MACE-MPA-0 (machine-learned potential) predicts that ordered Ta0.5Nb0.5As0.5P0.5 (Pc) (-0.8% biaxial strain in the (010) plane) has a volume of 16.3 Å³ per atom.
GGA-PBE gives Au2AlPbO4 (P-6m2) (+2% biaxial strain in the (0001) plane) a strain normal to the (0001) plane of -1.118 %.
DFT-LDA predicts that marshite (copper monoiodide) has a hole mass (harmonic mean over directions) of 0.349 m_e. In the lab, it shows a hole mass of 1.4 m_e (γ).
PBE+D3(BJ) gives hafnium chloronitride (R-3m) (remark: without LO-TO splitting) a highest zone-center phonon frequency of 628 cm⁻¹. In experiments on HfNCl (R-3m), the highest zone-centre phonon is 633 cm⁻¹ (Raman spectroscopy).
LAK predicts that NaLa2FeO6 (R-3) (-1% biaxial strain in the (11-20) plane) (remark: doubtful) has a hole mass (harmonic mean over directions) of 4.231 m_e.
GGA-PBE predicts that ordered Sn0.125Si0.875C (P3m1) (+4.5% shear strain between [0001] and [1-100]) has a mean distance to the nearest neighbour of 1.904 Å, a shortest distance from C to its first shell of neighbours of 1.849 Å and a longest distance from C to its first shell of neighbours of 2.060 Å.
DFT-LDA predicts that SrC2-II (C2/c) (-2% uniaxial strain along [001]) has a mean electron effective mass of 0.48 electron masses.
SCAN gives Ti2PtNiSi4 (Pm) a density of states within about 0.2 eV of the Fermi level of 0.321 states/eV per atom.
GGA-PBEsol gives CsCu2Br3 (Cmcm) (-0.5% uniaxial strain along [010]) a hole mass (harmonic mean over directions) of 1.582 m_e, an energy relative to the unstrained cell of 0.034 meV/atom and a uniaxial stress, positive in tension of -0.051 GPa.
GGA-PBE gives PdNi7Si8 (Pm) (+0.5% biaxial strain in the (010) plane) a longest distance from Si to its first shell of neighbours of 2.784 Å and a strain normal to the (010) plane of -0.864 %.
GGA-PBE predicts that Rh2P (Fm-3m) (remark: without LO-TO splitting) has a highest zone-center phonon frequency of 315 cm⁻¹.
DFT-LDA gives TaCo6Ge6 (P6/mmm) (remark: doubtful: it includes the strain energy of another functional's geometry) a formation energy of -0.29 eV per atom.
GGA-PBE gives Sr2SnTiO6 (I4/m) a volume of 13.2 Å³ per atom.
GGA-PBEsol gives SrPbRu2O6 (Pmma) (Pmma order with 33% unlike pairs) a density of states within about 0.4 eV of the Fermi level of 0.581 states/eV per atom, a spin polarisation near the Fermi level of -23.83 % and a largest spin moment on one atom of 1.128 μB.
r2SCAN meta-GGA predicts that Au4Co2Pd3Sb3 (P3m1) has a density of states within about 0.4 eV of the Fermi level of 0.660 states/eV per atom, a spin polarisation near the Fermi level of -40.87 % and a largest spin moment on one atom of 2.268 μB.
HSE06@PBE predicts that scrutinyite-type tin(IV) oxide (at 7.5 GPa) has a calculated band gap of 3.42 eV. Experiment gives SnO2 (Pbcn) a band gap of 3.74 eV (film, optical transmission).